Calculated properties

According to PBE+D3(BJ), HfSn4S10 in #164 has a length of lattice vector a of 3.652 Å and a unit-cell edge length c of 28.99 Å. At the r2SCAN+D3(BJ) level, a sheet of HfSnS2Se2 in P2/m (1 layer) shows a mean NN distance of 2.599 Å, a distance between the outermost atomic planes of 3.199 Å, a length of lattice vector a of 3.701 Å and a b of 6.525 Å. At the PBE level, the (110) surface of MgTiAgTl in F-43m (7.2 Å film) shows a surface energy per unit area of 0.81 J/m2. At the PBE level, the (100) surface of RhNiAs in P4/nmm (3.6 Å film) shows a vacuum work function of 4.78 eV. At the LDA level, a nanosheet of PbSn2O3 in #59 (2L) shows an electron affinity of 3.56 eV. According to PBEsol, a Cd-for-Na substitution (Cd(Na)) in sodium lanthanum oxide in #141 (1 out of 8) (remark: doubtful) has a total magnetic moment per cell of 0.002 μB and a largest single-site spin moment (m_max) of 0.000 μB. At the PBE level, a barium selenite(010) slab in #11 (5.6 Å thick film) shows an electron affinity of 1.77 eV. According to r2SCAN, Sr substituting for Ba in Ba2LiOsO6 in Fm-3m (25% Sr) (remark: doubtful) has a density of electronic states g(E) within roughly 0.4 eV on either side of the Fermi level of 0.320 states/eV per atom and a spin polarisation of the electronic states near the Fermi level of 79.94 %. According to PBEsol, a Heusler VMn2Al(110) slab (6.1 Å thick film) (remark: doubtful) has a calculated band gap Eg of 0.00 eV. At the vdW-DF-C09 level, a TiGeSi(010) slab in #44 (5.2 Å thick film) shows a vacuum work function of 4.13 eV. Experimentally, InN (P63mc) has a volume of 15.39 Å³/atom (diffraction). According to PET-OMat-S+D3(BJ) (machine-learned potential), InN in F-43m has a volume of 15.8 A^3/atom. At the PET-OMat-S (machine-learned potential) level, a ZrNbN2(11-20) slab in #187 (6.1 Å thick film) shows a surface energy per unit area of 2.10 J/m2. According to PBE, VTiO4 in Cmmm has a volume of 10.4 A^3/atom. At the SCAN level, a neutral Si vacancy (V(Si)) in nickel disilicide in #225 (Si-rich environment, 24 atoms per supercell) (remark: doubtful: it includes the strain energy of another functional's geometry) shows a formation energy E_f of 0.65 eV. According to WC, the (001) surface of TiIrSi2 in P21/m (6.0 Å film) (remark: doubtful: it includes the strain energy of another functional's geometry) has a surface energy per unit area of 2.13 J/m2. At the MACE-MPA-0 (machine-learned potential) level, ordered Cd0.25Mg0.5Hg0.25S0.25Te0.75 in #25 shows a vt (polycrystal) of 1.693 km s⁻¹ and a θD^el of 175.9 K. As measured, GeSe (Pnma) has a band gap of 1.26 eV (nanostructure, 4 layers, diffuse reflectance). At the HSE06@PBE level, a sheet of alpha-GeSe in Pnma (2 layers) shows a calculated band gap Eg of 1.45 eV. According to PBEsol, a neutral Si vacancy (V(Si)) (next to 1 Co, 3 Ni and 6 Si) in TiCoNiSi6 in #156 (vs. pure elements, 36 atoms/cell) has a formation energy E_f of 2.06 eV. In the lab, the (100) surface of Ga2O3 (C2/m) shows an electron affinity of 4 eV (single crystal, (100) face, photoemission spectroscopy). According to PW91, a monoclinic gallium sesquioxide(100) slab (17.9 Å thick film) has an electron affinity of 4.87 eV. According to PBEsol, GaVC2 in P63mc (remark: without LO-TO splitting) has a highest Γ-point phonon frequency of 834 cm^-1. According to PBEsol, a neutral Cd-on-Mg antisite (next to 5 S and 1 Se) in Mg3Cd3S4Se2 in Cm (36-atom cell, from the pure elements) has a formation energy E_f of 1.81 eV. When AgGaTe2 (I-42d) is measured, a = 6.301, c = 11.96 Å (chalcopyrite, 298 K) and the density is 6.05 g/cm³ (chalcopyrite, X-ray). According to PBEsol, silver gallium ditelluride in #122 has a length of lattice vector a of 6.262 Å, a unit-cell edge length c of 12.14 Å, a ρ_calc of 6.038 g/cm³, a mean NN distance of 2.662 Å and a minimum interatomic distance of 2.639 Å. According to optB88-vdW, a nanosheet of platinum disulphide in #164 (2L) has an E_vac − E_VBM of 5.69 eV. At the vdW-DF level, a trilithium arsenide(110) slab in #225 (10.8 Å thick film) shows an E_vac − E_VBM of 3.90 eV.